Simulation summary

tetragonal Ta4W (I4/m) was studied in PBEsol, where its volume equals 17.2 Å³/atom.
In the lab, SiC (F-43m) shows a volume of 10.35 Å³/atom (diffraction). 3C-carborundum (F-43m) was studied in HSE06, where its volume equals 10.3 Å³/atom.